Calculated properties

Q: What does HSE06 give for Ta2B [I4/mcm]?
A: The average DOS within approximately ±0.2 eV of the Fermi level is 0.324 states/eV per atom.

Task: estimate the HSE06 result for Ti6Tl2O [Fm-3m].
Answer: formation energy from the elements -0.6 eV/atom

Task: estimate the PBEsol result for scrutinyite-type SnO2 (-1.5% isotropic strain within the (100) plane).
Answer: mean atomic volume 12 Å³/atom
As measured, unstrained SnO2 (P42/mnm) has a volume of 11.92 Å³/atom (diffraction).

Task: estimate the MS-PBEl result for FeMo4Cr5 [P4/mmm].
Answer: average DOS within approximately ±0.2 eV of the Fermi level 0.625 states/eV per atom, DOS spin polarization near EF 25.36 % and maximum spin magnetic moment on a single atom 2.367 Bohr magnetons

Task: estimate the LDA result for Al5NiAgBa [C2/m] (uniaxial strain ∥ [010]: -1.5%).
Answer: average DOS within approximately ±0.4 eV of the Fermi level 0.328 states/eV per atom

Q: What does PBEsol give for Ga4Al4P5As3 [P3m1]?
A: The direction-averaged hole mass mh (harmonic mean) is 0.279 m0.

Task: estimate the r²SCAN result for Mo2Ti2Nb3 [R-3m] (cell parameters taken from Nb3W2Mo2).
Answer: calculated energy band gap 0.0 eV

Task: estimate the HSE06 result for Sc2Sb2Se3Te3 [Pm] (pressurized to 4 GPa).
Answer: calculated energy band gap 0.5 eV

Task: estimate the MACE-MPA-0+D3(BJ) (machine-learned potential) result for 2H β-GaSe (uniaxial strain ∥ [11-20]: -2%).
Answer: strain energy 2.677 meV/atom and uniaxial stress σ (positive in tension) -1.779 GPa

Task: estimate the r2SCAN+SOC result for MgCd2Sc6Al3 [C2/m].
Answer: average DOS within approximately ±0.4 eV of the Fermi level 0.647 states/eV per atom

Task: estimate the vdW-DF result for Ir3PtGe2 [P-6m2].
Answer: average DOS within approximately ±0.2 eV of the Fermi level 0.415 states/eV per atom

Q: What does r²SCAN give for trippkeite (CuAs2O4)?
A: The maximum spin magnetic moment on a single atom is 0.674 Bohr magnetons.

Q: What does PBEsol give for Cu3MnTe2Se2 [Cmm2]?
A: The average DOS within approximately ±0.2 eV of the Fermi level is 0.410 states/eV per atom, the DOS spin polarization near EF is 83.03 %, the VRH shear modulus G is 16.04 GPa, the modulus of elasticity (Hill average) is 41.16 GPa, the maximum spin magnetic moment on a single atom is 2.541 Bohr magnetons and the Voigt-Reuss-Hill Poisson ratio ν_VRH is 0.283.

Q: What does r²SCAN give for RhCaO [P4_2/mmc] (cell parameters taken from CaRhN)?
A: The average nearest-neighbor distance ⟨dNN⟩ is 2.097 Å and the ⟨dNN⟩ (O site, 2-fold coordination) is 1.867 Å.

Q: What does HSEsol give for Cu2Co3Ba [P6/mmm]?
A: The single-crystal elastic constant C13 is 45.66 GPa, the single-crystal elastic constant C33 is 152.8 GPa, the single-crystal elastic constant C44 is 31.97 GPa, the maximum spin magnetic moment on a single atom is 1.876 Bohr magnetons, the Voigt-Reuss-Hill Poisson ratio ν_VRH is 0.314 and the aggregate compressional wave velocity VP is 4.095 km s⁻¹.

Q: What does SevenNet-l3i5 (machine-learned potential) give for CuNi5 [P-6m2] (-0.75% isotropic strain within the (0001) plane)?
A: The mean atomic volume is 11 Å³/atom.

Task: estimate the LDA result for AlGaIn2P4 [R3m] (under biaxial strain of +1.6% in the (0001) plane, other dimensions fixed).
Answer: conduction-band effective mass 0.09 m0

Q: What does LDA give for Hg2Pb2S3Te [Pmmm]?
A: The average DOS within approximately ±0.2 eV of the Fermi level is 0.278 states/eV per atom.

Task: estimate the LDA result for AlTl8 [I4/mmm] (cell parameters taken from In8Al).
Answer: average DOS within approximately ±0.2 eV of the Fermi level 0.409 states/eV per atom

Q: What does EV93 give for Bi2AgS3F [P2_1/m]?
A: The calculated Eg (direct) is 1.391 eV.

Task: estimate the LDA result for Ge3SbO4F3 [R3] (cell parameters taken from Ge3PO4F3).
Answer: calculated energy band gap 2.3 eV

Task: estimate the PBEsol result for Fe7Hf2 [C2/m].
Answer: magnetic moment 1.4 Bohr magnetons per atom

Q: What does HSE06 give for Pb5Zn3S8 [Pm]?
A: The ⟨dNN⟩ (Pb site, 4-fold coordination) is 2.893 Å.

Task: estimate the r²SCAN result for Pd5YSe [P4/mmm] (uniaxial strain ∥ [001]: +1.5%).
Answer: optical reflectance for 589 nm light 52.45 %, index of refraction n for 589 nm light 3.009, extinction coefficient at 589 nm 3.040, index of refraction n for 193 nm light 1.244 and extinction coefficient at 193 nm 1.767

Q: What does optB88-vdW give for Al6Ir3Co3Ta4 [C2]?
A: The calculated energy band gap is 0.0 eV.

Q: What does OFR2 give for V2HgO6 [Amm2]?
A: The conduction-band effective mass is 1.06 m0.

Q: What does rev-vdW-DF2 give for AlTa2Se2 [R-3m]?
A: The mean atomic volume is 20 Å³/atom.

Q: What does r²SCAN give for VMgH6 [R-3m]?
A: The density is 2.326 g/cm3, the average nearest-neighbor distance ⟨dNN⟩ is 1.777 Å, the a is 3.832 Å, the c is 13.69 Å and the ⟨dNN⟩ (H site, 2-fold coordination) is 1.796 Å.

Q: What does r²SCAN give for CuTiZr [Cmmm]?
A: The lowest q = 0 optical phonon frequency ν_opt (minus sign if imaginary) is 69.19 1/cm.

Q: What does PET-OMat-S (machine-learned potential) give for In3GaBAs5 [R3m]?
A: The compression modulus is 57 GPa.

Q: What does WC give for Mg6Si2NF [Fm-3m]?
A: The mean atomic volume is 16 Å³/atom.

Q: What does r²SCAN give for GaY3O [Pm-3m]?
A: The Voigt-Reuss-Hill Poisson ratio ν_VRH is 0.260, the aggregate compressional wave velocity VP is 5.308 km s⁻¹, the S-wave velocity of the polycrystalline material is 3.024 km s⁻¹ and the elastic Debye temperature θD is 365.0 K.